Simulation summary

At the HSE06 level, Ge5SSeTe3 in Cm shows a cell volume per atom of 26 Å3/atom.
According to SOGGA, CMo3NRu in C2 has a cell volume per atom of 12 Å3/atom.
At the HSE06 level, S5SnZn4 in I4/mmm shows a cell volume per atom of 18 Å3/atom.
At the LDA level, A15 Mo3Sn in Pm-3n shows a cell volume per atom of 16 Å3/atom.
According to PET-OMAD-S (machine-learned potential), GaInP2 in P3m1 (uniaxial [1-100] strain of -2.25%) has a cell volume per atom of 23 Å3/atom.
According to MACE-MPA-0 (machine-learned potential), La6MnN2Zn in I4/mmm (-1.2% (110) biaxial strain) has a cell volume per atom of 24 Å3/atom.
According to vdW-DF3-opt2, AlIrRhTa in I-4m2 has a cell volume per atom of 15 Å3/atom.
According to vdW-DF3-opt2, Si2SnSr2 in P2/m has a cell volume per atom of 27 Å3/atom.
At the PBEsol level, Al2As3Ga2P in R3m shows a cell volume per atom of 22 Å3/atom.
When Ca3OSi (Pnma) is measured, the volume is 20.98 Å³/atom (diffraction). According to HSE06, Ca3OSi in Pm-3m has a cell volume per atom of 21 Å3/atom.
At the rSCAN level, TiSi2-type Al2Ru shows a cell volume per atom of 14 Å3/atom.
As measured, unstrained Ag2BaSn2 (I4/mmm) has a volume of 26.26 Å³/atom (diffraction). At the PBEsol level, Ag2BaSn2 in I4/mmm (+0.75% (100) biaxial strain) shows a cell volume per atom of 26 Å3/atom.
According to HSE06, CsF6GeLi in P312 (-3% (0001) biaxial strain) has a cell volume per atom of 16 Å3/atom.
According to HSE06, C4Hf2SnTi in P3m1 has a cell volume per atom of 15 Å3/atom.
According to PBEsol, CaZrHf2O7 in C2 (-1% biaxial strain in the (001) plane) has a cell volume per atom of 15 Å3/atom.
At the PBEsol level, MgNiO2 in P4/mmm (remark: doubtful) shows a cell volume per atom of 9 Å3/atom.